DFT results

Within PBEsol+DMFT, CrCo3 (Pmmm) is found to have a largest lasting moment of a d shell in the paramagnet of 0.546 μB, a largest instantaneous moment of a d shell of 2.050 μB and a mass enhancement of the quasiparticles of 1.671.

Within DFT (LDA), PdTa2Ge2 (C2/m) (lattice parameters set to NiTa2Ge2 values) is found to have a density of states within about 0.2 eV of the Fermi level of 0.281 states/eV per atom.

platinum ditelluride (P-3m1) (+1% (0001) biaxial strain) was studied in DFT-PBEsol, where its volume equals 24 Å³ per atom. Experiment gives unstrained PtTe2 (P-3m1) a volume of 24.43 Å³/atom (diffraction).

Fe3Sn2Ge (P6/mmm) (spins parallel) was studied in DFT-PBEsol, where its density of states within about 0.2 eV of the Fermi level equals 0.809 states/eV per atom and its largest spin moment on one atom equals 1.590 μB.

CoNi2Zn (P4/mmm) was studied in PBEsol+DMFT, where its largest lasting moment of a d shell in the paramagnet equals 1.126 μB, its largest instantaneous moment of a d shell equals 1.693 μB and its mass enhancement of the quasiparticles equals 2.506.

Cr3Rh13 (Amm2) (at 16 GPa) was studied in DFT-PBEsol (remark: doubtful), where its longest distance from Rh to its first shell of neighbours equals 2.698 Å and its change in volume equals -5.016 %.

IF5 (Cmc21) (at 4 GPa) was studied in DFT (LDA), where its computed band gap equals 4.4 eV.

YPt2Al (P63/mmc) was studied in PET-MAD-S 1.6 (machine-learned potential), where its shear modulus (Hill average) equals 54.32 GPa, its Young's modulus (Hill average) equals 141.3 GPa, its elastic constant C11 equals 214.7 GPa, its elastic constant C12 equals 104.3 GPa, its elastic constant C13 equals 73.90 GPa and its elastic constant C33 equals 153.1 GPa.

Zn2SnGeAs4 (Ama2) was studied in DFT-r2SCAN, where its density of states within about 0.4 eV of the Fermi level equals 0.099 states/eV per atom.

Ti2SnPtS8 (P3m1) (under biaxial strain of -2.4% in the (0001) plane, other dimensions fixed) was studied in r2SCAN+rVV10, where its computed band gap equals 0.3 eV.

tetrafluorobenzene (P21/c) (at 6 GPa) was studied in rVV10, where its lowest optical phonon at the zone centre (negative if imaginary) equals 62.18 cm⁻¹.

Y2AuMg (Fm-3m) (-2% (111) biaxial strain) was studied in DFT-r2SCAN, where its density of states within about 0.2 eV of the Fermi level equals 0.669 states/eV per atom, its mean Fermi velocity equals 4.237 10⁵ m/s, its energy relative to the unstrained cell equals 8.187 meV/atom and its mean in-plane stress, positive in tension equals -2.701 GPa.

CaO (Pm-3m) (at 2 GPa) was studied in rSCAN, where its mean electron effective mass equals 0.61 electron masses. As measured, CaO (phase not stated) at ambient pressure has an electron mass of 0.68 m_e (700 to 800 K, polaron, Hall mobility).

strontium titanate (I4/m) (+1% (001) biaxial strain) was studied in DFT-PBEsol, where its volume equals 14 Å³ per atom. Experimentally, unstrained SrTiO3 (Pm-3m) has a volume of 11.91 Å³/atom (diffraction).

manganese sulfide (P63/mmc) was studied in PBEsol+DMFT (remark: not the ground state), where its largest lasting moment of a d shell in the paramagnet equals 2.421 μB and its largest instantaneous moment of a d shell equals 2.905 μB.

Ti2ZnGa (P4/mmm) was studied in DFT-PBEsol, where its elastic constant C13 equals 112.9 GPa, its elastic constant C33 equals 167.1 GPa, its elastic constant C44 equals 116.8 GPa, its Poisson's ratio (Hill average) equals 0.305, its longitudinal speed of sound in a polycrystal equals 5.638 km/s and its transverse speed of sound in a polycrystal equals 2.988 km/s.